Simulation summary

With r2SCAN meta-GGA, we obtain for SrMgZn2Ge2 in P-3m1 an average volume per atom of 20.8 Å^3/atom.
With r2SCAN meta-GGA, we obtain for ordered LiMg0.5Zn0.5H3 in #146 (pressure: 3 GPa) an average volume per atom of 8.3 Å^3/atom.
Calculations on Mg2SeS in P3m1 (4 + 4 superlattice) with r2SCAN meta-GGA yield an average volume per atom of 24.3 Å^3/atom.
Calculations on ZrSnS4 in #164 (2/2 SL) with DFT-LDA yield an average volume per atom of 21.3 Å^3/atom.
In experiments on unstrained Li (Im-3m), the volume is 21.61 Å³/atom (293 K, diffraction). Calculations on Li in Im-3m (-1.2% uniaxial strain along [001]) with OFR2 yield an average volume per atom of 19.7 Å^3/atom.
With r2SCAN meta-GGA, we obtain for Mg5S3SeTe in R3m an average volume per atom of 25.4 Å^3/atom.
With DFT (PBEsol), we obtain for Sn3Mg3S5Te in P3m1 an average volume per atom of 27.7 Å^3/atom.
With AM05, we obtain for MgGeN2 in #156 (-2% [0001] uniaxial strain) an average volume per atom of 11.8 Å^3/atom.
Calculations on AgSc2In in #123 with PET-OMat-S (machine-learned potential) yield an average volume per atom of 21.6 Å^3/atom.
With HSE06 hybrid DFT, we obtain for RbMg4P2As in #123 an average volume per atom of 25.2 Å^3/atom.
Calculations on Al4AsSb3 in Amm2 with DFT (PBEsol) yield an average volume per atom of 27.7 Å^3/atom.
With HSE06 hybrid DFT, we obtain for Ca2AlSbO6 in #12 an average volume per atom of 11.0 Å^3/atom.